formula & space group & case & functional & volume per atom [Å3/atom] & lab value \\
\hline
tantalum tungsten nitride TaW₅N₆ & Pm & +0.8% biaxial strain in the (001) plane & PET-OMat-S (machine-learned potential) & 10.6 & - \\
LaBiS2Cl2 & R3m & at 6 GPa & MACE-MPA-0+D3(BJ) (machine-learned potential) & 24.2 & - \\
rock salt ScN & Fm-3m & - & optB88-vdW & 11.4 & volume 10.94 Å³/atom (diffraction) \\
NbSeTe & P-6m2 & - & rev-vdW-DF2 & 24.2 & - \\